Simulation summary

compound	space group	system	theory	result	observed
δ′-NbN	P6₃/mmc	-2% (0001) biaxial strain	PBEsol	lattice constant a 2.899 Å; lattice parameter c 5.570 Å; mass density 8.760 g/cc; average nearest-neighbour interatomic distance 2.177 Å; shortest N–neighbor distance in the first coordination shell 2.177 Å; maximum distance from N to its first-shell neighbors 2.177 Å	unstrained NbN (cubic, Fm-3m): density 8.47 g/cm³ (298 K); unstrained NbN (δ', anti-NiAs type, P63/mmc): a = 2.968, c = 5.535 Å (nominal formula, NbNx)
B19 PtMo	-	+0.75% (010) biaxial strain	PBEsol	lattice constant a 4.487 Å; unit cell dimension b 2.708 Å; lattice parameter c 4.949 Å; mass density 16.07 g/cc; average nearest-neighbour interatomic distance 2.708 Å; shortest Pt–neighbor distance in the first coordination shell 2.708 Å	PtMo (Pmma): a = 4.475, b = 2.729, c = 4.914 Å (on the paper's own axes); unstrained PtMo (phase not stated): density 15.7 g/cm³ (approximate)
InScN₂	P4̄m2	-1% (001) biaxial strain	PBEsol	lattice constant a 3.459 Å; lattice parameter c 4.904 Å; mass density 5.314 g/cc; average nearest-neighbour interatomic distance 2.102 Å; shortest N–neighbor distance in the first coordination shell 2.084 Å; maximum distance from N to its first-shell neighbors 2.157 Å	-
AlBP₂	P4̄m2	-	PBEsol	lattice constant a 3.472 Å; lattice parameter c 5.221 Å; mass density 2.631 g/cc; average nearest-neighbour interatomic distance 2.112 Å; shortest B–neighbor distance in the first coordination shell 2.044 Å; maximum distance from B to its first-shell neighbors 2.044 Å	-